Simulation summary

We ran PBEsol+DMFT on Ta2TiN3 in Amm2 and found that its largest long-lived d-shell local moment in the paramagnetic state is 0.162 μ_B, its max. instantaneous d moment is 1.427 μ_B and its effective mass enhancement is 1.113. We ran HSE06 hybrid DFT on La2Cu3Si in Pmm2 and found that its density of states N(E) averaged over approximately E_F ± 0.2 eV is 0.487 states/eV per atom. We ran HSE06 hybrid DFT on Ba2TlTaO6 in Fm-3m (remark: without LO-TO splitting) and found that its highest optical phonon frequency at Γ is 823 cm^-1. We ran DFT (PBEsol) on Hf4Mo in I4/m and found that its mass density is 13.38 g/cm³, its mean NN distance is 2.794 angstrom, its lattice parameter along the a axis is 7.744 angstrom, its lattice constant c is 3.351 angstrom and its average nearest-neighbor distance at the 8-coordinate Mo site is 2.794 angstrom. We ran DFT (PBEsol) on Ti4Si3Pd in P4/mmm and found that its Debye characteristic temperature from elastic data is 488.6 K. We ran PET-OMAD-S (machine-learned potential) on In4AlAs5 in R3m and found that its stiffness matrix element C44 is 22.49 GPa, its ν_H is 0.295, its theoretical Vickers hardness (H_v, empirical model) is 3.932 GPa, its polycrystalline longitudinal sound velocity is 4.126 km/s, its transverse elastic wave velocity in the polycrystal is 2.224 km/s and its Debye characteristic temperature from elastic data is 245.9 K. When SrSn2SbAs in C2/m is calculated with HSE06 hybrid DFT, the formation energy referenced to the R-3m phases of SrSn2Sb2 and SrSn2As2 is 17.55 meV/atom. When rock-salt SrSe in Fm-3m is calculated with WC, the average volume per atom is 30.0 Å³ per atom. Measurements on it find a volume of 30.23 Å³/atom (diffraction).